Computed values

| Formula | Space group | Case | Theory | Remark | Result | experiment |
|---|---|---|---|---|---|---|
| NbScLu2O7 | Cm | - | SCAN | - | calculated minimum direct band gap 4.601 eV | - |
| 1T-HfSe2 | - | - | HSE06 hybrid DFT | - | calculated minimum direct band gap 2.244 eV | smallest direct gap 2.02 eV (1T, reflectivity) |
| Ag3KRb2Sb2 | R-3m | - | HSE06 hybrid DFT | - | calculated minimum direct band gap 1.907 eV; harmonic average of the effective mass of holes over crystal directions 0.727 m₀ | - |
| Pt2Fe2Zr4SbAs3 | C2 | biaxially strained by -1.5% in the (100) plane | HSE06 hybrid DFT | - | calculated minimum direct band gap 1.846 eV | - |
| C13H16Ru | P212121 | at 4 GPa | HLE17 | - | calculated minimum direct band gap 3.299 eV | - |
| Pb2Zn2KRb3 | Pm | - | DFT-LDA | doubtful: the gap is so narrow that the bands may be crossed or inverted | calculated minimum direct band gap 0.236 eV | - |
| C3NH5I | - | sheet, on the lattice of C3NH5Br | HSEsol | - | calculated minimum direct band gap 4.761 eV | - |
| TiBi2CaO6 | R3 | at p = 16 GPa | TPSSh | - | calculated minimum direct band gap 3.558 eV | - |
| C3H20N4O10 | Fmm2 | at p = 4 GPa | PBEsol+D3 | - | calculated minimum direct band gap 5.625 eV | - |
| W3S2Se4 | P3m1 | +1% strain applied along the [11-20] axis | HSE06+D3 | - | calculated minimum direct band gap 1.187 eV; harmonic average of the effective mass of holes over crystal directions 0.801 m₀; strain energy per atom 0.841 meV per atom; uniaxial stress (tension positive) 2.081 GPa | - |
| CdZn5Se4Te2 | P31m | +1.6% biaxial strain in the (0001) plane, other dimensions held | DFT-LDA | - | calculated minimum direct band gap 0.757 eV | - |
| OsC4O4 | Ibam | - | CAM-B3LYP | - | calculated minimum direct band gap 5.998 eV | - |